Computed values

According to PET-OMat-S (machine-learned potential), rhombohedral SnGeSSe (R3m) (-1.5% biaxial strain in the (0001) plane) has a cell volume per atom of 25 Å3/atom.
According to RPBE, beta-LiAl (Fd-3m) (at 20 GPa) has a cell volume per atom of 13 Å3/atom.
According to MACE-MPA-0+D3(BJ) (machine-learned potential), NaCl-type SrS has a cell volume per atom of 27 Å3/atom. In experiments on it, the volume is 27.26 Å³/atom (diffraction).
According to WC, zinc-blende BP (F-43m) (+1.5% biaxial strain in the (001) plane) has a cell volume per atom of 12 Å3/atom. When unstrained BP (F-43m) is measured, the volume is 11.68 Å³/atom (diffraction).
At the DFT (LDA) level, NbCo2Al (P4/mmm) shows a cell volume per atom of 12 Å3/atom.
According to DFT-PBEsol, cubic NiI (Fm-3m) has a cell volume per atom of 19 Å3/atom.
According to DFT-PBE, rock-salt CaSe (Fm-3m) has a cell volume per atom of 26 Å3/atom.
According to DFT-PBEsol, hexagonal CdYGe (P6_3/mmc) has a cell volume per atom of 21 Å3/atom.
At the PET-MAD-S 1.6 (machine-learned potential) level, AlB2-type YB2 (P6/mmm) (+0.75% biaxial strain in the (10-10) plane) shows a cell volume per atom of 12 Å3/atom. In experiments on unstrained YB2 (P6/mmm), the volume is 12.12 Å³/atom (diffraction).
At the revPBE+D3(BJ) level, ZnTe (F-43m) (-1.2% biaxial strain in the (001) plane) shows a cell volume per atom of 27 Å3/atom. When unstrained ZnTe (F-43m) is measured, the volume is 28.22 Å³/atom (diffraction).
According to DFT-PBEsol, chernovite (YAsO4) has a cell volume per atom of 13 Å3/atom. Experiment gives it a volume of 12.40 Å³/atom (diffraction).
According to MACE-MPA-0 (machine-learned potential), tetragonal CaSr2N2 (I4/mmm) has a cell volume per atom of 22 Å3/atom.
At the SCAN level, B3 ZnO (-3% uniaxial strain along [111]) shows a cell volume per atom of 12 Å3/atom. Measurements on unstrained ZnO (P63mc) find a volume of 11.80 Å³/atom (diffraction).
According to DFT-PBEsol, NiAs-type NiS (-2.4% uniaxial strain along [1-100]) has a cell volume per atom of 13 Å3/atom. When unstrained NiS (P63/mmc) is measured, the volume is 13.60 Å³/atom (diffraction).
At the WC level, F2Pb (Fm-3m) shows a cell volume per atom of 17 Å3/atom. Experiment gives it a volume of 17.38 Å³/atom (diffraction).
At the EAM (force field) level, α-Ti (P63/mmc) shows a cell volume per atom of 18 Å3/atom. In experiments on Ti (P63/mmc), the volume is 17.66 Å³/atom (diffraction).